{"compound": "SnSiO4", "space_group": "P-421m", "method": "rigid-ion Morse (force field)", "elastic constant C44 [GPa]": 95.57, "Poisson's ratio (Hill average)": 0.290, "longitudinal speed of sound in a polycrystal [km/s]": 8.441, "transverse speed of sound in a polycrystal [km/s]": 4.591, "elastic Debye temperature [K]": 705.9}
{"compound": "W2MoSe6", "system": "two-dimensional crystal, in the unit cell of W2MoS6", "method": "DFT-PBEsol", "mean distance to the nearest neighbour [Å]": 2.499, "height between the outermost atoms [Å]": 3.447, "mean distance from the Se site to its 3 nearest neighbours [Å]": 2.501}
{"compound": "IGZO", "space_group": "R3m", "system": "under uniaxial strain of -4.5% in the [0001] direction, other dimensions fixed", "method": "DFT (LDA)", "mean distance to the nearest neighbour [Å]": 1.922, "shortest distance from In to its first shell of neighbours [Å]": 2.132, "longest distance from In to its first shell of neighbours [Å]": 2.148}
{"compound": "CdZn5S6", "space_group": "R3m", "system": "+1% uniaxial strain along [0001]", "method": "DFT-PBEsol", "lattice constant a [Å]": 3.823, "lattice constant c [Å]": 57.41, "density [g/cm³]": 4.330, "mean distance to the nearest neighbour [Å]": 2.340, "shortest distance from Cd to its first shell of neighbours [Å]": 2.472, "longest distance from Cd to its first shell of neighbours [Å]": 2.518}
{"compound": "TiFe3O6", "space_group": "R3", "method": "DFT-PBEsol", "formation energy [eV/atom]": -1.78}
{"compound": "FeCr2S2Se2", "space_group": "C2/m", "system": "-0.8% biaxial strain in the (001) plane", "method": "DFT-PBE", "density of states within about 0.2 eV of the Fermi level [states/eV per atom]": 0.559, "spin polarisation near the Fermi level [%]": 79.56, "largest spin moment on one atom [μB]": 2.958, "energy relative to the unstrained cell [meV/atom]": 1.166, "mean in-plane stress, positive in tension [GPa]": -0.991}
{"compound": "InGaN2", "space_group": "P-4m2", "system": "+2% strain applied along the [110] axis", "method": "DFT-PBEsol", "volume [Å³/atom]": 13.4}
{"compound": "Ga2PAs", "space_group": "Cm", "system": "under uniaxial strain of +1.6% in the [001] direction, other dimensions fixed", "method": "HSE06@PBE", "calculated band gap [eV]": 1.67, "measured": "unstrained Ga2PAs (alloy, F-43m): band gap 2.0 eV (300 K)"}
{"compound": "rock-salt scandium monosulfide", "space_group": "Fm-3m", "method": "DFT-r2SCAN", "volume [Å³/atom]": 17.8, "measured": "volume 17.23 Å³/atom (diffraction)"}
{"compound": "MgMnW2O8", "space_group": "C2/m", "method": "DFT-r2SCAN", "largest spin moment on one atom [μB]": 4.530}
{"compound": "SnReS3Se", "space_group": "P3m1", "method": "DFT-PBEsol", "remark": "doubtful: it includes the strain energy of another functional's geometry", "formation energy [eV/atom]": -0.23}
{"compound": "Mn6GaAl", "space_group": "Cmmm", "system": "(001) in-plane biaxial strain of +2.4%", "method": "DFT-PBEsol", "lattice constant a [Å]": 5.398, "lattice constant b [Å]": 7.040, "lattice constant c [Å]": 5.208, "density [g/cm³]": 7.155, "mean distance to the nearest neighbour [Å]": 2.571, "shortest distance from Ga to its first shell of neighbours [Å]": 2.571}
{"compound": "PbGeSi14", "space_group": "P-42m", "method": "GFN1-xTB (tight binding)", "bulk modulus [GPa]": 77}
{"compound": "Ru4GeV", "space_group": "P-6", "method": "DFT-PBEsol", "calculated band gap [eV]": 0.00}
{"compound": "WRuIrCo", "space_group": "Pmmm", "system": "-0.75% uniaxial strain along [100]", "method": "DFT-PBEsol", "lowest optical phonon at the zone centre (negative if imaginary) [cm⁻¹]": 99.21}
{"compound": "w-boron nitride", "space_group": "P63mc", "system": "(0001) in-plane biaxial strain of +0.75%", "method": "DFT-PBE", "energy relative to the unstrained cell [meV/atom]": 2.143, "mean in-plane stress, positive in tension [GPa]": 7.533}
{"compound": "tungsten(VI) oxide", "space_group": "P4/nmm", "method": "DFT-PBEsol", "volume [Å³/atom]": 13.9, "measured": "volume 13.83 Å³/atom (diffraction)"}
{"compound": "TiRuCN", "space_group": "R3m", "method": "DFT (LDA)", "volume [Å³/atom]": 9.7}
{"compound": "W2Fe4ZnSn", "space_group": "R-3m", "system": "AFM, alternating (10-10) planes", "method": "vdW-DF2", "density of states within about 0.4 eV of the Fermi level [states/eV per atom]": 0.613, "largest spin moment on one atom [μB]": 1.207}
{"compound": "SnSTe", "space_group": "P-6m2", "method": "optB86b-vdW", "density of states within about 0.2 eV of the Fermi level [states/eV per atom]": 0.432}
{"compound": "HfZr3O8", "space_group": "C2/m", "method": "DFT (LDA)", "calculated band gap [eV]": 3.42}
{"compound": "Mg2Zn5STe6", "space_group": "R3m", "method": "DFT-PBE", "hole mass (harmonic mean over directions) [m_e]": 0.277}
{"compound": "MoRuN", "space_group": "I-4m2", "system": "pressure: 4 GPa", "method": "DFT-r2SCAN", "change in volume [%]": -1.443}
{"compound": "RuNiSi2", "space_group": "P21", "system": "+2% strain applied along the [010] axis", "method": "rev-vdW-DF2", "calculated band gap [eV]": 0.00}
{"compound": "aluminum niobate", "space_group": "Pnc2", "system": "(100) in-plane biaxial strain of -0.75%", "method": "MACE-MPA-0 (machine-learned potential)", "energy relative to the unstrained cell [meV/atom]": 1.249, "mean in-plane stress, positive in tension [GPa]": -2.569}
{"compound": "TaNb3P4", "space_group": "Imm2", "method": "MACE-MPA-0 (machine-learned potential)", "volume [Å³/atom]": 15.5}
{"compound": "WMo3O12", "space_group": "Pm", "system": "(001) in-plane biaxial strain of -1%", "method": "rev-vdW-DF2", "volume [Å³/atom]": 12.7}
{"compound": "Co6PtNi", "space_group": "P4/mmm", "method": "SevenNet-0 (machine-learned potential)", "remark": "without LO-TO splitting", "highest zone-center phonon [cm-1]": 237}
{"compound": "In4Se3S", "space_group": "P3m1", "system": "(0001) in-plane biaxial strain of -1%", "method": "PBE+D3", "calculated band gap [eV]": 0.60}
{"compound": "zirconium titanate", "space_group": "Pc", "method": "DFT-PBE", "remark": "doubtful", "hole mass (harmonic mean over directions) [m_e]": 3.007}
{"compound": "normal spinel Mg2TiO4", "space_group": "Fd-3m", "system": "at 5 GPa", "method": "DFT-PBEsol", "volume [Å³/atom]": 10.2}
{"compound": "KGeI3", "space_group": "Pm-3m", "method": "DFT-r2SCAN", "formation energy [eV/atom]": -0.93}